DFT results

Al₆P₅As (No. 115) by DFT-PBEsol -> lattice constant a 3.894 Å, lattice constant c 16.51 Å, density 2.599 g/cm³, mean distance to the nearest neighbour 2.379 Å, shortest distance from P to its first shell of neighbours 2.374 Å, longest distance from P to its first shell of neighbours 2.375 Å
TaWS₄ (No. 187), +3% biaxial strain in the (0001) plane by PBE+D3(BJ) -> lattice constant a 3.325 Å, lattice constant c 11.95 Å, density 7.155 g/cm³, mean distance to the nearest neighbour 2.459 Å, shortest distance from Ta to its first shell of neighbours 2.472 Å, longest distance from Ta to its first shell of neighbours 2.472 Å
LaCu₂ (No. 191), at 2 GPa by DFT-PBE -> lattice constant a 4.322 Å, lattice constant c 3.777 Å, density 7.227 g/cm³, mean distance to the nearest neighbour 2.707 Å, shortest distance from La to its first shell of neighbours 3.130 Å, longest distance from La to its first shell of neighbours 3.130 Å [measured: LaCu2 (P6/mmm) at ambient pressure: a = 4.346, c = 3.82 Å (300 K, powder X-ray diffraction)]
SnZnS₂ (No. 160), -1.2% biaxial strain in the (0001) plane by rev-vdW-DF2 -> lattice constant a 3.788 Å, density 4.234 g/cm³, mean distance to the nearest neighbour 2.428 Å, shortest distance from S to its first shell of neighbours 2.248 Å, longest distance from S to its first shell of neighbours 2.607 Å
NbMoS₂Se₂ (No. 156) by rev-vdW-DF2 -> lattice constant a 3.312 Å, lattice constant c 25.04 Å, density 5.737 g/cm³, mean distance to the nearest neighbour 2.497 Å
GaAl2N3 (P3m1) by DFT-PBEsol -> lattice constant a 3.124 Å, lattice constant c 7.650 Å, density 4.256 g/cm³, mean distance to the nearest neighbour 1.901 Å
BeGeCTe (No. 24), -1.5% biaxial strain in the (010) plane by DFT-PBEsol -> lattice constant a 4.834 Å, lattice constant b 5.055 Å, lattice constant c 10.72 Å, density 5.611 g/cm³, mean distance to the nearest neighbour 2.067 Å, shortest distance from Te to its first shell of neighbours 2.513 Å
PdAg3Cu2Sn2 (Pm), +0.5% biaxial strain in the (100) plane by DFT-PBEsol -> lattice constant a 4.877 Å, lattice constant b 4.569 Å, lattice constant c 5.892 Å, density 10.05 g/cm³, mean distance to the nearest neighbour 2.750 Å, shortest distance from Pd to its first shell of neighbours 2.697 Å
La₃Au (No. 194) by DFT-PBEsol -> lattice constant a 7.143 Å, lattice constant c 5.107 Å, density 9.030 g/cm³, mean distance to the nearest neighbour 3.188 Å
Ga5Al3N8 (Cm), Cm order with 50% unlike pairs by DFT-PBEsol -> lattice constant a 10.24 Å, lattice constant b 6.309 Å, lattice constant c 7.487 Å, density 5.097 g/cm³, mean distance to the nearest neighbour 1.913 Å, β of the conventional cell 133.1 °
ordered InGa₀.₅Al₀.₅O₃ (No. 8), +2% biaxial strain in the (001) plane by DFT (r2SCAN) -> lattice constant a 12.38 Å, lattice constant b 3.186 Å, lattice constant c 6.319 Å, density 5.881 g/cm³, mean distance to the nearest neighbour 1.948 Å, shortest distance from In to its first shell of neighbours 2.008 Å
EuGe2-type CaSi2 (P-3m1), -1.5% biaxial strain in the (11-20) plane by DFT-PBEsol -> lattice constant a 3.836 Å, lattice constant c 4.760 Å, density 2.603 g/cm³, mean distance to the nearest neighbour 2.556 Å, shortest distance from Si to its first shell of neighbours 2.360 Å, longest distance from Si to its first shell of neighbours 2.382 Å [measured: unstrained CaSi2 (C12, R-3m): density = 2.5 g/cm³; unstrained CaSi2 (P-3m1): a = 3.85, c = 5.2 Å (diffraction)]
MnAuAl₄ (No. 97), -0.75% uniaxial strain along [001] by DFT-PBE -> lattice constant a 6.192 Å, lattice constant c 5.126 Å, density 6.079 g/cm³, mean distance to the nearest neighbour 2.621 Å, shortest distance from Mn to its first shell of neighbours 2.563 Å, longest distance from Mn to its first shell of neighbours 2.651 Å
RuPdNi2Ge4 (Pm), +0.75% biaxial strain in the (100) plane by DFT-PBE -> lattice constant a 5.683 Å, lattice constant b 3.306 Å, lattice constant c 6.354 Å, density 8.561 g/cm³, mean distance to the nearest neighbour 2.434 Å, shortest distance from Ru to its first shell of neighbours 2.392 Å
WAl₅ (No. 182), +1.6% uniaxial strain along [0001] by DFT (r2SCAN) -> lattice constant a 4.851 Å, lattice constant c 8.967 Å, density 5.793 g/cm³, mean distance to the nearest neighbour 2.761 Å, shortest distance from Al to its first shell of neighbours 2.759 Å, longest distance from Al to its first shell of neighbours 2.833 Å [measured: unstrained WAl5 (P63): density = 5.742 g/cm³ (X-ray)]
ordered Hf₀.₅Zr₀.₅Ta₀.₅Nb₀.₅O₄ (No. 35), +3% uniaxial strain along [100] by DFT (r2SCAN) -> lattice constant a 7.062 Å, lattice constant b 6.892 Å, lattice constant c 6.186 Å, density 7.408 g/cm³, mean distance to the nearest neighbour 2.039 Å, shortest distance from Ta to its first shell of neighbours 2.009 Å
ordered Ga₀.₈₇₅Al₀.₁₂₅P₀.₃₇₅As₀.₆₂₅ (No. 8) by DFT-PBE -> lattice constant a 26.21 Å, lattice constant b 4.001 Å, lattice constant c 6.920 Å, density 4.513 g/cm³, mean distance to the nearest neighbour 2.423 Å, β of the conventional cell 95.00 °
W7Fe6B8 (P2/m) by DFT-PBE -> lattice constant a 8.909 Å, lattice constant b 3.134 Å, lattice constant c 8.926 Å, β of the conventional cell 119.9 °
WVAs2Cl2 (P-6m2) by PBE+D3(BJ) -> lattice constant a 2.969 Å, lattice constant c 13.63 Å, density 7.272 g/cm³, mean distance to the nearest neighbour 2.547 Å, shortest distance from Cl to its first shell of neighbours 2.526 Å, longest distance from Cl to its first shell of neighbours 2.526 Å
MnCoB₂ (No. 31), -2.4% uniaxial strain along [001] by DFT-PBE -> lattice constant a 3.038 Å, lattice constant b 5.357 Å, lattice constant c 3.916 Å, density 7.061 g/cm³, mean distance to the nearest neighbour 1.959 Å, shortest distance from B to its first shell of neighbours 1.821 Å
ordered Rb₀.₅Na₃.₅FeO₃ (No. 12) by PBE+U -> lattice constant a 11.10 Å, lattice constant b 4.395 Å, lattice constant c 10.98 Å, β of the conventional cell 91.30 °
ordered ZnS₀.₇₅Se₀.₂₅ (No. 6) by DFT-PBEsol -> lattice constant a 6.288 Å, lattice constant b 3.829 Å, lattice constant c 6.634 Å, density 4.539 g/cm³, mean distance to the nearest neighbour 2.331 Å, β of the conventional cell 90.02 °
ordered HfS₁.₂₅Te₀.₇₅ (No. 6) by PBE+D3(BJ) -> lattice constant a 6.391 Å, lattice constant b 3.703 Å, lattice constant c 12.50 Å, density 7.061 g/cm³, mean distance to the nearest neighbour 2.611 Å, β of the conventional cell 92.42 °
IrNi₃Si₄ (No. 6), +0.75% biaxial strain in the (010) plane by DFT (r2SCAN) -> lattice constant a 5.233 Å, lattice constant b 3.318 Å, lattice constant c 5.827 Å, density 7.889 g/cm³, mean distance to the nearest neighbour 2.307 Å, shortest distance from Si to its first shell of neighbours 2.269 Å
As (Cmce) by PBE+D3(BJ) -> lattice constant a 3.744 Å, lattice constant b 10.82 Å, lattice constant c 4.294 Å, density 5.723 g/cm³, mean distance to the nearest neighbour 2.484 Å [measured: a = 3.64, b = 11.09, c = 4.46 Å (orthorhombic black-phosphorus type, X-ray diffraction, on the paper's own axes), density = 5.577 g/cm³ (arsenolamprite (orthorhombic, black phosphorus type), calculated from X-ray cell, natural mineral)]
TbLa₂Mn₉Pb₆ (No. 191) by DFT-PBE -> lattice constant a 10.10 Å, lattice constant c 4.548 Å
Sc₃In₂AlN₆ (No. 156) by DFT-PBE -> lattice constant a 3.490 Å, lattice constant c 16.37 Å, density 4.572 g/cm³, mean distance to the nearest neighbour 2.072 Å
HfZrN2 (Pmmn), -1% biaxial strain in the (001) plane by DFT (r2SCAN) -> lattice constant a 3.128 Å, lattice constant b 5.394 Å, lattice constant c 5.507 Å, density 10.64 g/cm³, mean distance to the nearest neighbour 2.249 Å, shortest distance from Hf to its first shell of neighbours 2.238 Å
SrCr₂As₂ (No. 139), +3.6% uniaxial strain along [001] by DFT-PBE -> lattice constant a 3.878 Å, lattice constant c 13.58 Å, density 5.555 g/cm³, mean distance to the nearest neighbour 2.655 Å, shortest distance from Cr to its first shell of neighbours 2.496 Å, longest distance from Cr to its first shell of neighbours 2.742 Å [measured: unstrained SrCr2As2 (I4/mmm): a = 3.918, c = 13.05 Å]
CdZnO2 (P3m1), at 10 GPa by DFT-PBEsol -> lattice constant a 3.264 Å, lattice constant c 16.74 Å, density 6.764 g/cm³, mean distance to the nearest neighbour 1.998 Å
PbSb₂Te₄ (No. 166) by r2SCAN+rVV10 -> lattice constant a 4.368 Å, lattice constant c 42.39 Å, density 6.837 g/cm³, mean distance to the nearest neighbour 3.090 Å, shortest distance from Sb to its first shell of neighbours 3.011 Å, longest distance from Sb to its first shell of neighbours 3.187 Å [measured: a = 4.35, c = 41.712 Å (X-ray diffraction)]
ordered Ni₂Ge₀.₂₅Si₀.₇₅ (No. 44), at 4 GPa by DFT-PBEsol -> lattice constant a 3.875 Å, lattice constant b 9.810 Å, lattice constant c 6.719 Å, density 8.146 g/cm³, mean distance to the nearest neighbour 2.299 Å, shortest distance from Ni to its first shell of neighbours 2.209 Å